Calculated properties

radium azide (Ra(N₃)₂) in C2/m by r2SCAN => formation energy per atom -0.18 eV/atom
Nb₂Se in P4/nmm by vdW-DF-cx => volume 18.5 Å³ per atom; vs lab value: Nb2Se (C2/m): volume = 18.51 Å³/atom (diffraction)
La₂Ti₂Ge₂O₁₁ in Cm by r2SCAN => formation energy per atom -2.94 eV/atom
Si₂P₂Se in Cmc2₁ by r2SCAN => net magnetic moment μ 0.00 Bohr magnetons per atom
HgPdO₃ in Cmmm by r2SCAN => volumetric mass density 9.43 g/cm^3, formation energy ΔE_cp relative to the most competing phases 97 meV atom⁻¹, cohesive energy (E_coh) 2.99 eV/atom, DOS at the Fermi level 0.04 per eV per atom
Ruddlesden–Popper Cs₂PbBr₄ by HSE06 under pressure (with r2SCAN+rVV10's cells and pressures) => dE_g/d ln V of the lowest direct gap (HSE06) 2.90 eV
SnBi₂ in R-3m by r2SCAN => volume 38.0 Å³ per atom
211 MAX phase Lu₂SnC by r2SCAN => contribution of carbon p states to the DOS at the Fermi energy 0.004 per eV per atom of any kind
Th₂SbTe in P4/mmm by r2SCAN => elastic shear modulus 50 GPa, Young modulus 125 GPa
NaTaO₂ in P-6m2 by HSE06 => computed bandgap energy 2.14 eV
Ni₂(PO₄)F in C2/m by r2SCAN+U => volumetric mass density 4.05 g/cm^3, formation energy ΔE_cp relative to the most competing phases 54 meV atom⁻¹
CsUSbO₆ in Imma by PBEsol, quasi-harmonic to first order => α_L (directional mean, 300 K, PBEsol) 5.0 10⁻⁶/K, PBEsol mean coefficient of linear thermal expansion (CLTE) between 300 and 1000 K 6.1 10⁻⁶/K, PBEsol Grüneisen parameter γ at 300 K 0.67
K₂SiN₂ in Ibam by HSE06 => net magnetic moment μ 0.00 Bohr magnetons per atom
VOIBr₆ in P-1 by r2SCAN+D4 => volume 31.0 Å³ per atom
Cs₃YF₆ in Fm-3m by HSE06 => computed E_g (direct) 7.83 eV, volumetric mass density 4.00 g/cm^3, formation energy ΔE_cp relative to the most competing phases 33 meV atom⁻¹
MnVO(PO4) in C2/c by r2SCAN+U => maximum on-site magnetic moment 4.21 μ_B, J_s 0.00 T, energetic preference for ferromagnetism over the lowest-lying alternative ordering -50 meV per magnetic atom
TlMoO4 in P-3m1, no spin by r2SCAN => volume 19.1 Å³ per atom
MoCl3 in P63/mcm by r2SCANh => formation energy per atom -1.27 eV/atom; vs lab value: MoCl3 (phase not stated): formation enthalpy = -387 kJ/mol (298 K)
W₄Ir₄B in C2/m by PBE => volumetric mass density 19.50 g/cm^3, formation energy ΔE_cp relative to the most competing phases 109 meV atom⁻¹, cohesive energy (E_coh) 7.91 eV/atom, DOS at the Fermi level 0.39 per eV per atom
Sc₃Pt₃AlSi₂ in P-62m by PBE => net magnetic moment μ 0.00 Bohr magnetons per atom
Li2MnSnS4 in Pc by PBE => volume 22.4 Å³ per atom
TaO in Pm-3m by r2SCAN => net magnetic moment μ 0.00 Bohr magnetons per atom
BaSm₂CoO₅ in Immm by r2SCAN+U (remark: 4f moments left out) => net magnetic moment μ 0.00 Bohr magnetons per atom
CaY2ZrO6 in P21 by r2SCAN => volume 13.5 Å³ per atom